- monoclinic Au1 Br3 Rb1 in C2/m: r2SCAN+rVV10 mean atomic volume 32 Å3/atom; vs observed: volume = 33.93 Å³/atom (diffraction)
- rhombohedral Ir1 P1 Se1 in R3: HSE06+D3 calculated Eg (direct) 3.00 eV, calculated energy gap including spin-orbit interaction 2.06 eV, theoretical density 10.62 g/cm^3, formation energy with respect to competing phases -179 meV/atom; vs observed: Ir1 P1 Se1 (pyrite type, P213): density = 10.3 g/cm³ (298 K, ordered, X-ray density)
- orthorhombic Pa1 Se3 Tl1 in Pnma: HSE06 hybrid DFT calculated E_gap 1.7 eV
- cubic Cu2 Ga1 Mn1 in Fm-3m: r2SCAN meta-GGA bulk modulus K 129 GPa
- rhombohedral Cd4 Na1 P3 in R-3m: r2SCAN meta-GGA mean atomic volume 23 Å3/atom
- hexagonal Bi1 Te1 Zr2 in P-6m2: r2SCAN meta-GGA maximum atomic magnetic moment μ_max 0.16 μ_B, magnetisation μ0M 0.08 T, absolute DOS spin polarization at EF 70 %, energetic preference for ferromagnetism over the lowest-lying alternative ordering 6 meV per magnetic atom
- CrO(OH) in Pmn21, transition: Néel: r2SCAN+U fit to orders Curie-Weiss temperature from energy mapping 8 K; vs observed: CrO(OH) (R-3m): Curie-Weiss temperature = -279.6 K
- monoclinic Cl2 O8 Sr1 in C2/m: r2SCAN meta-GGA E_f -0.7 eV per atom; vs observed: Cl2 O8 Sr1 (phase not stated): formation enthalpy = -772.8 kJ/mol, or -0.7281 eV/atom (298 K)
- tetragonal Ca5 Pt3 in I4/mcm, no spin: r2SCAN meta-GGA theoretical density 6.73 g/cm^3, cohesive energy (E_coh) 4.28 eV per atom, density of states at the Fermi energy 0.30 per eV per atom
- orthorhombic Cu1 Mg1 O4 V1 in Cmcm: r2SCAN meta-GGA theoretical density 4.39 g/cm^3, formation energy with respect to competing phases 17 meV/atom, cohesive energy (E_coh) 5.37 eV per atom
- tetragonal Rh2 Sc1 Ti1 in I4/mmm: r2SCAN meta-GGA E_f -0.9 eV per atom
- monoclinic Cl4 Na1 Y1 in P2/c: r2SCAN0 calculated E_gap 7.2 eV